Calculated properties

## fcc Ag, (111) face, 12.0 Å slab
RPBE results
calculated electronic band gap: 0.00 eV
observed: bulk Ag (Fm-3m): band gap 0 eV (a metal, no gap)

## Bi2AlGa (P3m1), (11-20) face, 8.9 Å slab
DFT (PBEsol) results
surface energy per unit area: 0.39 J m-2

## Al2Ni3Pt3 (Pmmm), ε_biaxial = +2.4%, strain plane (001)
DFT (PBEsol) results
electronic density of states near the Fermi level (within about 0.4 eV): 0.818 states/eV per atom
spin polarization P close to the Fermi level: -20.15 %
largest single-site spin moment (m_max): 0.281 μB

## Sn3GeO8 (Pmmm)
DFT (PBEsol) results
lattice parameter along the a axis: 3.140 Å
lattice constant b: 6.607 Å
lattice parameter c: 6.671 Å

## Al2NP (R3m), (11-20) face, 6.9 Å slab
HSE06+D3(BJ) results
valence band maximum below the vacuum level: 5.73 eV

## MoWSe4 (Pmma), 2D sheet, N = 2 layers
HSE06@PBE results
calculated electronic band gap: 1.65 eV
observed: Mo0.5W0.5Se2 (monolayer, P63/mmc): optical gap 1.63 eV (monolayer, 12 K, photoluminescence)

## MoSSe (Cm), sheet, 2 layers
rev-vdW-DF2 results
remark: doubtful
valence band maximum below the vacuum level: 5.16 eV

## β-V2O5 (P21/m), 2D sheet, N = 2 layers
optB88-vdW results
valence band maximum below the vacuum level: 8.89 eV